Computed values

At the PBE+D3(BJ) level, ordered Zr$_{0.5}$Ti$_{0.5}$SnS$_4$ in No. 10 shows a ΔH$_f$ of -0.98 eV/atom. At the DFT-r2SCAN level, Li$_2$PbO$_2$ in No. 19 shows a ΔH$_f$ of -1.61 eV/atom. According to PBE+D3(BJ), WMoSe2Te2 in P-6m2 has a ΔH$_f$ of -0.35 eV/atom. At the DFT (LDA) level, RuIrAgCu in P3m1 (remark: doubtful: it includes the strain energy of another functional's geometry) shows a ΔH$_f$ of 0.23 eV/atom. According to r2SCAN+D3(BJ), Cs$_2$CaH$_2$Cl$_2$ in No. 123 (remark: doubtful: it includes the strain energy of another functional's geometry) has a ΔH$_f$ of -1.51 eV/atom. According to PET-OMat-S (machine-learned potential), Zr$_4$Pb$_4$C$_5$Ge$_3$ in No. 156 (remark: doubtful: it includes the strain energy of another functional's geometry) has a ΔH$_f$ of 0.60 eV/atom. At the PET-OMat-S (machine-learned potential) level, BiSb in No. 160 shows a ΔH$_f$ of 0.02 eV/atom. At the TPSS level, ordered In$_{0.6}$Ga$_{0.4}$P$_{0.2}$As$_{0.8}$ in No. 160 (remark: doubtful: it includes the strain energy of another functional's geometry) shows a ΔH$_f$ of -0.23 eV/atom. In experiments on LaFeO3 (Pnma), the formation enthalpy is -1351 kJ/mol, or -2.801 eV/atom (compiled experimental thermochemistry). According to DFT-PBE, LaFeO$_3$ in No. 160 has a ΔH$_f$ of -2.36 eV/atom. At the PW91 level, Ti$_4$Cr$_2$CN in No. 164 (remark: doubtful: it includes the strain energy of another functional's geometry) shows a ΔH$_f$ of -0.50 eV/atom. In experiments on SrHfO3 (Pnma), the formation enthalpy is -426.26 kcal/mol (298 K). According to DFT-PBE, SrHfO3 in P4/mbm has a ΔH$_f$ of -3.55 eV/atom. According to DFT-PBE, RuAlN in No. 129 has a ΔH$_f$ of 0.31 eV/atom.